Calculated properties

Task: estimate the PET-OMat-S (machine-learned potential) result for ZrCr₆Ge₆ in No. 191 (ε = -2.25% along [0001], all other strain components zero).
Answer: E(ε) − E(0) 8.441 meV per atom and σ_uniaxial (tensile > 0) -8.986 GPa

Task: estimate the HSE06 hybrid DFT result for Sc₂C₃N₆ in No. 167 (at 2.5 GPa).
Answer: lattice parameter a 5.894 Å, c lattice constant 28.88 Å, ρ_calc 2.408 g/cc, ⟨dNN⟩ 1.389 Å, shortest N–neighbor distance in the first coordination shell 1.216 Å and distance from nitrogen to the furthest atom in its first coordination sphere 1.216 Å

Task: estimate the MACE-MPA-0 (machine-learned potential) result for Ag₉Zn₂ in No. 12.
Answer: lowest q = 0 optical phonon frequency ν_opt (minus sign if imaginary) 53.99 1/cm

Q: What does r2SCAN meta-GGA give for SbVO4 in I41/a?
A: The ρ_calc is 5.493 g/cc, the ⟨dNN⟩ is 1.838 Å, the lattice parameter a is 5.044 Å, the c lattice constant is 11.25 Å and the average of the 8 shortest interatomic distances from the Sb site is 2.372 Å.
As measured, SbVO4 (P42/mnm) has a density of 5980 kg/m³, or 5.98 g/cm³.

Q: What does optB88-vdW give for Ca2OsBiO6 in R-3?
A: The magnetic moment per atom is 0.29 μB per atom.

Task: estimate the GGA-PBEsol result for Nb₂Co in No. 164 (same cell size and shape as Nb₂Ru).
Answer: magnetic moment per atom 0.37 μB per atom

Task: estimate the GGA-PBEsol result for Re₃Fe₃Ga₂ in No. 47.
Answer: E_f 0.13 eV/atom

Task: estimate the BEEF-vdW result for ZnLuAlTe₄ in No. 82.
Answer: E_f -0.64 eV/atom

Q: What does DFT-LDA give for beta-As2Te3 in R-3m (+1.6% uniaxial strain along [0001])?
A: The cell volume per atom is 27.4 Å3/atom.
Measurements on unstrained As2Te3 (C2/m) find a volume of 28.25 Å³/atom (diffraction).

Q: What does GGA-PBEsol give for ZnRhSi₂ in No. 129 (uniaxial [010] strain of +4.5%)?
A: The calculated band gap is 0.00 eV.

Q: What does r2SCAN meta-GGA give for Pd₃TeSSe₄ in No. 156 (+1% isotropic strain within the (0001) plane)?
A: The density of states N(E) averaged over approximately EF ± 0.2 eV is 0.418 states/eV per atom.

Task: estimate the r²SCAN+D3(BJ) result for C₁₀H₁₂Cl₂AgN₄O₂ in No. 2.
Answer: E_f -0.20 eV/atom